First-principles data

According to DFT-LDA, TiCu2 [Cmcm] (compare: mixture) has a DFT-LDA atomic volume of 12.39 A^3/atom, an E_f (LDA) of -0.128 eV atom⁻¹ and a LDA max. site moment of 0.00 Bohr magnetons.
At the DFT-LDA level, LaSn2 [Cmmm] (compare: mixture) shows a DFT-LDA atomic volume of 27.21 A^3/atom and an E_f (LDA) of -0.720 eV atom⁻¹.
At the DFT-LDA level, Hf4TaN4 [I4/m, #87] (compare: mixture) shows a DFT-LDA atomic volume of 12.03 A^3/atom and an E_f (LDA) of -1.837 eV atom⁻¹.
At the DFT-LDA level, BaMg6Ge2 [P4/mmm, #123] (compare: mixture) shows a DFT-LDA atomic volume of 22.62 A^3/atom and an E_f (LDA) of -0.291 eV atom⁻¹.
When SrGa2Ge2O8 (P21/c) is measured, the volume is 14.68 Å³/atom (diffraction). At the DFT-LDA level, SrGa2Ge2O8 [C2/c, #15] (compare: structure) shows a DFT-LDA atomic volume of 14.47 A^3/atom and an E_f (LDA) of -2.264 eV atom⁻¹.
At the DFT-LDA level, Ag2CuSbTe4 [I-42m, #121] (compare: mixture) shows a DFT-LDA atomic volume of 29.29 A^3/atom and an E_f (LDA) of 0.041 eV atom⁻¹.
According to DFT-LDA, La2Pd2Ge [C2/c, #15] (compare: mixture) has a DFT-LDA atomic volume of 21.21 A^3/atom and an E_f (LDA) of -0.872 eV atom⁻¹.
At the DFT-LDA level, Pb3As2 [R-3m] (compare: elements) shows a DFT-LDA atomic volume of 27.21 A^3/atom and an E_f (LDA) of -0.015 eV atom⁻¹.